α-AlPO4: calculated and measured properties

### Formation energy
| source | value | notes |
|---|---|---|
| SevenNet-0 (machine-learned potential) | -2.696 eV/atom | calculated |
| r2SCAN+rVV10 | -2.888 eV/atom | calculated |
| rSCAN | -2.942 eV/atom | calculated |
| SevenNet-l3i5 (machine-learned potential) | -2.657 eV/atom | calculated |
| PBEsol | -2.727 eV/atom | calculated |
| PBE+D3(BJ) | -2.592 eV/atom | calculated |
| expt. | -1733.4 kJ/mol, or -2.9942 eV/atom | formation enthalpy, berlinite, 298.15 K |
| expt. | -1692 kJ/mol, or -2.9227 eV/atom | formation enthalpy, berlinite, 298 K |
| expt. | -1734 kJ/mol, or -2.995 eV/atom | formation enthalpy, hexagonal, 298.15 K |

### Electronic dielectric constant
| source | value | notes |
|---|---|---|
| PBEsol | 2.408 | calculated |
| expt. | 2.35 | along c, optical value quoted from Weber's handbook |
| expt. | 2.32 | in the basal plane, optical value quoted from Weber's handbook |

### Lattice constant a
| source | value | notes |
|---|---|---|
| PBEsol | 4.987 Å | calculated |
| expt. | 4.948 Å | trigonal alpha-berlinite (alpha-quartz type), powder XRD |
| expt. | 4.942 Å | berlinite, 298 K, X-ray diffraction |

### Lattice constant c
| source | value | notes |
|---|---|---|
| PBEsol | 11.03 Å | calculated |
| expt. | 10.97 Å | berlinite, α-quartz type |

### Bulk modulus
| source | value | notes |
|---|---|---|
| r2SCAN+rVV10 | 37 GPa | calculated |
| expt. | 29.3 GPa | α-quartz type, 298 K, adiabatic, Hill average from single-crystal constants, ultrasonic pulse |
| expt. | 36 GPa | berlinite, single crystal, isothermal, pressure derivative assumed 4, static compression |

### Density
| source | value | notes |
|---|---|---|
| PBEsol | 2.557 g/cm³ | calculated |
| derived from the RPA on the volume (on r2SCAN's orbitals) | 2.62 g/cm³ | calculated |
| r2SCAN+rVV10 | 2.69 g/cm³ | calculated |
| expt. | 2.618 g/cm³ | berlinite, hexagonal, X-ray |
| expt. | 2.64 g/cm³ | berlinite, natural crystal |
| expt. | 2.566 g/cm³ | trigonal, 293 K |